{"compound": "hexagonal Fe3O3(BO3)", "space_group": "P63/m, no. 176", "method": "r2SCAN", "mean atomic volume [A^3/atom]": 10.3, "measured": "Fe3O3(BO3) (Pnma): volume 9.57 Å³/atom (diffraction)"}
{"compound": "trigonal lithium osmium tungsten oxide (LiOsWO6)", "space_group": "P321, no. 150", "method": "HSE06", "mean atomic volume [A^3/atom]": 10.2}
{"compound": "H3POCl2", "space_group": "P1", "method": "r2SCAN+D4", "mean atomic volume [A^3/atom]": 16.3}
{"compound": "Ba2LuNbO6", "space_group": "P21/c", "method": "r2SCAN", "mean atomic volume [A^3/atom]": 14.9}
{"compound": "orthorhombic yttrium uranium selenide (YUSe5)", "space_group": "Pmmn, no. 59", "method": "r2SCAN", "mean atomic volume [A^3/atom]": 23.1}
{"compound": "monoclinic BiCdO2Cl", "space_group": "P21/m, no. 11", "method": "r2SCAN+rVV10", "mean atomic volume [A^3/atom]": 18.6, "measured": "volume 18.65 Å³/atom (293 K, diffraction)"}
{"compound": "orthorhombic beryllium iron nitride (BeFeN2)", "space_group": "Pna21, no. 33", "method": "r2SCAN", "mean atomic volume [A^3/atom]": 8.8}
{"compound": "PdCrCl6", "space_group": "C2", "method": "r2SCAN+U", "mean atomic volume [A^3/atom]": 24.1}
{"compound": "monoclinic Bi2Si2O5", "space_group": "C2, no. 5", "method": "r2SCAN+rVV10", "mean atomic volume [A^3/atom]": 17.8}
{"compound": "monoclinic chromium rhodium vanadium oxide (CrRh2VO6)", "space_group": "P21, no. 4", "method": "r2SCAN+U", "mean atomic volume [A^3/atom]": 9.9}
{"compound": "Ba2ScVO6", "space_group": "Cmc21", "method": "r2SCAN+rVV10", "mean atomic volume [A^3/atom]": 16.6}
{"compound": "hexagonal holmium vanadium boride (HoV2B6)", "space_group": "P6/mmm, no. 191", "method": "PBE", "mean atomic volume [A^3/atom]": 9.0}
{"compound": "monoclinic lanthanum ruthenium iodide (La3RuI3)", "space_group": "P21/m, no. 11", "method": "PBE", "mean atomic volume [A^3/atom]": 38.2, "measured": "volume 36.19 Å³/atom (293 K, diffraction)"}
{"compound": "monoclinic iridium antimonide (IrSb2)", "space_group": "P21/c, no. 14", "method": "r2SCAN", "mean atomic volume [A^3/atom]": 22.4}
{"compound": "LuMoO4(OH)", "space_group": "P-1", "method": "r2SCAN", "mean atomic volume [A^3/atom]": 11.8}
{"compound": "rhombohedral sodium terbium oxide (NaTbO2)", "space_group": "R-3m, no. 166", "method": "r2SCAN", "mean atomic volume [A^3/atom]": 13.9}
{"compound": "rhombohedral TiSi2C3", "space_group": "R3m, no. 160", "method": "PBE", "mean atomic volume [A^3/atom]": 11.4}
{"compound": "cubic sodium samarium oxide (NaSmO2)", "space_group": "Fd-3m, no. 227", "method": "HSE06", "mean atomic volume [A^3/atom]": 14.9}
{"compound": "V8O7F2", "space_group": "R-3m", "method": "r2SCAN+rVV10", "mean atomic volume [A^3/atom]": 10.1}
{"compound": "monoclinic cobalt titanium selenide (CoTi2Se4)", "space_group": "C2/m, no. 12", "method": "r2SCAN", "mean atomic volume [A^3/atom]": 19.0}
{"compound": "KMg(CO3)F", "space_group": "P-6c2", "method": "HSE06", "mean atomic volume [A^3/atom]": 13.2}
{"compound": "orthorhombic B6S", "method": "r2SCAN", "mean atomic volume [A^3/atom]": 9.0}
{"compound": "triclinic Cs3BO3", "space_group": "P-1, no. 2", "system": "no spin", "method": "PBE", "mean atomic volume [A^3/atom]": 26.3}
{"compound": "LiTlO", "space_group": "R-3m", "method": "r2SCAN", "mean atomic volume [A^3/atom]": 15.8}